{"formula": "InRh2Ba", "sg": "R-3m, No. 166", "xc": "MS-PBEl", "atomic volume [Å³ per atom]": 26.1}
{"formula": "SnIn4", "sg": "C2/m, No. 12", "xc": "SG4", "atomic volume [Å³ per atom]": 25.6}
{"formula": "GaAlIn2S4", "sg": "C2, No. 5", "xc": "DFT-r2SCAN", "remark": "doubtful: this method may have relaxed the cell to another structure than the given one", "atomic volume [Å³ per atom]": 26.7}
{"formula": "GaIn2PSb2", "sg": "P3m1, No. 156", "xc": "r²SCAN+SOC", "atomic volume [Å³ per atom]": 29.8}
{"formula": "ZrVPb", "sg": "I4/mmm", "xc": "DFT-PBEsol", "atomic volume [Å³ per atom]": 19.8}
{"formula": "Pb2Ag2BrCl5", "sg": "Cm, No. 8", "xc": "PET-MAD-S 1.6 (machine-learned potential)", "atomic volume [Å³ per atom]": 33.2}
{"formula": "Co3GeAl2", "sg": "P4/mmm, No. 123", "xc": "DFT-HSE06", "atomic volume [Å³ per atom]": 11.6}
{"formula": "GaW4C2As", "sg": "P-6m2, No. 187", "xc": "DFT-PBEsol", "atomic volume [Å³ per atom]": 13.2}
{"formula": "h-BN-type zinc monoxide", "xc": "DFT-r2SCAN", "atomic volume [Å³ per atom]": 11.3, "experimental value": "ZnO (P63mc): volume = 11.90 Å³/atom (293 K, diffraction)"}
{"formula": "AgMgBaGe2", "sg": "I-4m2, No. 119", "xc": "DFT-PBEsol", "atomic volume [Å³ per atom]": 22.9}
{"formula": "manganese selenogallate", "sg": "I-4, No. 82", "case": "-1.2% biaxial strain in the (001) plane", "xc": "DFT-PBEsol", "atomic volume [Å³ per atom]": 23.8, "experimental value": "unstrained MnGa2Se4 (I-4): volume = 24.76 Å³/atom (diffraction)"}
{"formula": "Ni4MgSb", "sg": "F-43m, No. 216", "xc": "DFT-r2SCAN", "atomic volume [Å³ per atom]": 13.1}
{"formula": "GaIn3N2SbAs", "sg": "Cm, No. 8", "xc": "BEEF-vdW", "atomic volume [Å³ per atom]": 22.3}
{"formula": "ZnAgCu2", "sg": "P4/mmm, No. 123", "xc": "HSE03", "atomic volume [Å³ per atom]": 14.0}
{"formula": "H2HgNCl", "sg": "Pmma", "case": "-0.5% uniaxial strain along [010]", "xc": "r²SCAN+rVV10", "atomic volume [Å³ per atom]": 15.0}
{"formula": "NbScS4", "sg": "P2/c, No. 13", "xc": "DFT-PBEsol", "atomic volume [Å³ per atom]": 20.4}